Calculated properties

[SevenNet-l3i5 (machine-learned potential)] strontium calcium hafnium oxide Sr2CaHf3O9 (P4/mmm): elastic constant C44 = 68.21 GPa, Poisson's ratio (Hill average) = 0.267, longitudinal speed of sound in a polycrystal = 6.397 km/s, transverse speed of sound in a polycrystal = 3.606 km/s, elastic Debye temperature = 494.6 K
[MACE-MPA-0+D3(BJ) (machine-learned potential)] HfLi2TeO6 (R3): elastic constant C44 = 111.2 GPa, Poisson's ratio (Hill average) = 0.213, longitudinal speed of sound in a polycrystal = 6.228 km/s, transverse speed of sound in a polycrystal = 3.761 km/s, elastic Debye temperature = 560.7 K
[PET-OMAD-S (machine-learned potential)] Pt-Zn compound PtZn (P4/mmm), lattice fixed to that of NiZn: elastic constant C44 = 210.2 GPa, Poisson's ratio (Hill average) = 0.357, longitudinal speed of sound in a polycrystal = 6.161 km/s, transverse speed of sound in a polycrystal = 2.902 km/s, elastic Debye temperature = 431.1 K
[MACE-MPA-0 (machine-learned potential)] ordered Ti2In0.5Al0.5O (P-6m2): elastic constant C44 = 91.36 GPa
[PBEsol] GaIn2P2Sb (P3m1) (remark: doubtful): elastic constant C44 = 25.39 GPa, Poisson's ratio (Hill average) = 0.283, Vickers hardness (empirical estimate) = 4.551 GPa, longitudinal speed of sound in a polycrystal = 4.438 km/s, transverse speed of sound in a polycrystal = 2.441 km/s, elastic Debye temperature = 271.9 K
[SevenNet-0 (machine-learned potential)] In2CaAsP (P6_3mc): elastic constant C44 = 19.38 GPa
[PBEsol] Pd (Fm-3m): elastic constant C44 = 77.24 GPa, Poisson's ratio (Hill average) = 0.379, longitudinal speed of sound in a polycrystal = 4.769 km/s, transverse speed of sound in a polycrystal = 2.103 km/s, elastic Debye temperature = 289.7 K [experimental value: C44 = 71.7 GPa (at room temperature, on a single crystal), Poisson's ratio = 0.39 (296 K, annealed), longitudinal speed of sound = 4540 m/s (fcc, 293 K), transverse speed of sound = 1.958 km/s (298 K, quasi-isotropic), Debye temperature = 275 K (fcc, 298 K, calorimetric)]
[PET-OMat-S (machine-learned potential)] La-Pt-Zn compound La2PtZn (P4/mmm): elastic constant C44 = 9.69 GPa, Poisson's ratio (Hill average) = 0.386, longitudinal speed of sound in a polycrystal = 2.994 km/s, transverse speed of sound in a polycrystal = 1.290 km/s, elastic Debye temperature = 146.7 K
[PET-OMat-S (machine-learned potential)] 4H-SiC, input structure in space group P63mc: elastic constant C44 = 157.0 GPa, Poisson's ratio (Hill average) = 0.163, Vickers hardness (empirical estimate) = 27.96 GPa, longitudinal speed of sound in a polycrystal = 12.04 km/s, transverse speed of sound in a polycrystal = 7.640 km/s, elastic Debye temperature = 1143 K [experimental value: C44 = 163 GPa (4H, 300 K), Poisson's ratio = 0.21 (4H, 298 K), Knoop hardness = 23.9 GPa (4-layer polytype, ceramic, 300 g load, mixed 4H/6H, powder with 0.98 wt% O, 3.12 g/cm3), longitudinal speed of sound = 13.5 km/s (4H), Debye temperature = 1300 K (4H, 300 K); SiC (phase not stated): transverse speed of sound = 7.54 km/s (ceramic, armour-grade tile, density 3.152 g/cm3, ultrasonic)]
[r2SCAN] cubic PbRbI3 (Pm-3m): elastic constant C44 = 3.58 GPa, Poisson's ratio (Hill average) = 0.308, longitudinal speed of sound in a polycrystal = 2.445 km/s, transverse speed of sound in a polycrystal = 1.288 km/s, elastic Debye temperature = 115.7 K
[SevenNet-0 (machine-learned potential)] titanium yttrium aluminum oxide TiYAl2O6 (P-3m1): elastic constant C44 = 117.4 GPa
[r2SCAN] SnKPBr2 (P-6m2): elastic constant C44 = 13.67 GPa, Poisson's ratio (Hill average) = 0.323, longitudinal speed of sound in a polycrystal = 3.632 km/s, transverse speed of sound in a polycrystal = 1.859 km/s, elastic Debye temperature = 195.3 K